Simulation summary

- BiZnCu in Cmcm, No. 63: r2SCAN+rVV10 average volume per atom 20 Å3/atom
- CoMo₅Nb₂ in Pmmm, No. 47: r²SCAN average volume per atom 16 Å3/atom
- Al₃CoNi₂ in P4/mmm, No. 123: WC average volume per atom 12 Å3/atom
- GaTa₂Si in P6₃/mmc, No. 194: optB88-vdW average volume per atom 18 Å3/atom
- scheelite-type BaMoO4 in I41/a, +1.5% biaxial strain in the (001) plane: PET-OMat-S (machine-learned potential) average volume per atom 18 Å3/atom; vs observed: unstrained BaMoO4 (I41/a): volume = 16.67 Å³/atom (298 K, diffraction)
- GeSi₅ in P3m1, No. 156, uniaxial [11-20] strain of +1.2%: LDA average volume per atom 20 Å3/atom
- CaUO₄ in R-3m, No. 166: optB88-vdW average volume per atom 13 Å3/atom
- SrPtPb in P213, -1.5% biaxial strain in the (001) plane: PBEsol average volume per atom 29 Å3/atom
- SnZnPb₃S₅ in R3m, No. 160: PBEsol average volume per atom 23 Å3/atom
- Pd4Cu3Sn2 in C2/m, -1% biaxial strain in the (100) plane: HISS average volume per atom 15 Å3/atom
- CdNa₂SiSe₄ in I-42m, No. 121: WC average volume per atom 28 Å3/atom
- AlCu₃ScO₆ in R3m, No. 160: PBEsol average volume per atom 11 Å3/atom
- Ru₂CaBSi₂ in P4/mmm, No. 123: PET-OMAD-S (machine-learned potential) average volume per atom 15 Å3/atom
- GaSF in P3m1, No. 156, under an applied pressure of 0.5 GPa: HSE06+D3 average volume per atom 19 Å3/atom
- Fe2In3 in P-3m1: LDA average volume per atom 17 Å3/atom
- tetragonal lead tetroxide, (100) in-plane biaxial strain of +2%: PBEsol average volume per atom 19 Å3/atom; vs observed: unstrained Pb3O4 (P42/mbc): volume = 18.20 Å³/atom (293 K, diffraction)